At the HSEsol level, chalcopyrite-type LiPN2 shows a calculated least direct gap of 5.95 eV, a density of 3.00 g/cm³ and an energy above competing phases of -214 meV/atom.
At the r²SCAN level, Ba2Mn2SbAs3 (Imm2) shows a calculated least direct gap of 0.48 eV.
According to r2SCAN+D4, PBr2Cl (P-1) has a calculated least direct gap of 3.26 eV.
According to HSE06, BeCu3I5 (C222) has a calculated least direct gap of 3.43 eV.
According to HSE06, ErNaS2 (R-3m) (remark: 4f levels left out) has a calculated least direct gap of 4.10 eV.
At the HSE06 level, BaMgZr2Se6 (P-31m) shows a calculated least direct gap of 2.29 eV.
According to r2SCAN+rVV10, SbO2F (Pnma) has a calculated least direct gap of 2.35 eV.
At the HSE06 level, copper aluminium disulphide (Cmmm) shows a calculated least direct gap of 2.80 eV. When CuAlS2 (I-42d) is measured, the band gap is 3.45 eV.
According to r²SCAN, U2O11P2 (I4/mmm) has a calculated least direct gap of 2.31 eV.
At the PBE level, Cd2P3Cl (C2/c) shows a calculated least direct gap of 1.60 eV.
At the HSE06 level, Rb2Pd3Se4 (Fmmm) shows a calculated least direct gap of 1.89 eV.
According to r2SCAN+rVV10, SnSr2BaSe4 (R-3m) has a calculated least direct gap of 1.72 eV.
According to r2SCAN+U, Ca3MoO5 (P1) has a calculated least direct gap of 1.69 eV.
At the HSE06 level, zinc tungsten oxide (F-43m) shows a calculated least direct gap of 6.67 eV.
According to HSE06, NeSrTa2O6 (P4/mmm) has a calculated least direct gap of 4.20 eV, a density of 7.60 g/cm³ and an energy above competing phases of 53 meV/atom.
According to r²SCAN, diantimony pentoxide (I-4) has a calculated least direct gap of 1.88 eV.
According to r2SCANh, TiO2 (C2/m) has a calculated least direct gap of 4.51 eV, a density of 3.25 g/cm³ and an energy above competing phases of 42 meV/atom. Measurements on TiO2 (anatase, I41/amd) find a smallest direct gap of 3.98 eV (experiment quoted from earlier work). Measurements on TiO2 (rutile, P42/mnm) find a density of 4.17 g/cm³.
At the r2SCAN0 level, MgBa2F6 (I4/mmm) shows a calculated least direct gap of 10.26 eV, a density of 5.22 g/cm³ and an energy above competing phases of 9 meV/atom.
At the HSE06 level, PdTlF3 (P63/mmc) shows a calculated least direct gap of 3.78 eV.
At the HSE06 level, IrSb2 (P21/c) shows a calculated least direct gap of 1.08 eV.
At the HSE06 level, Bi2Ca2TeCl5 (R-3m) shows a calculated least direct gap of 0.53 eV.
According to PBE, ZnNdRbTe3 (Cmcm) (remark: 4f levels left out) has a calculated least direct gap of 1.34 eV.
At the PBE level, AuRbI2 (P6222) shows a calculated least direct gap of 3.26 eV.
According to r2SCAN+U, V2RbCsF6 (Fm-3m) has a calculated least direct gap of 3.77 eV.